First-principles data

[DFT (r2SCAN)] Ba3Nd8HgPd4O20 [I4/m, #87]: cell volume per atom = 15 Å3/atom
[DFT (r2SCAN)] La2Cu8Al2H [P2, #3], no spin: cell volume per atom = 15 Å3/atom
[DFT (r2SCAN)] LaTaC2 [P4/nmm, #129]: cell volume per atom = 17 Å3/atom
[DFT (r2SCAN)] Pt2GaPb2 [P-3m1, #164]: cell volume per atom = 23 Å3/atom
[DFT (r2SCAN)] LaB4 [P4/mbm]: cell volume per atom = 11 Å3/atom; vs experiment: volume = 11.21 Å³/atom (diffraction)
[r2SCAN+rVV10] KMo2As2 [I4/mmm, #139], no spin: cell volume per atom = 22 Å3/atom
[r2SCAN+rVV10] PbInF7 [P2_1/c, #14]: cell volume per atom = 13 Å3/atom
[DFT (r2SCAN)] Zr2Ni [Cmcm, #63]: cell volume per atom = 19 Å3/atom; vs experiment: Zr2Ni (I4/mcm): volume = 18.47 Å³/atom (diffraction)